First-principles data

MS2 run on rock-salt CaO [Fm-3m] finished: volume = 13.9 Å³ per atom; vs measured: volume 13.92 Å³/atom (300 K, diffraction)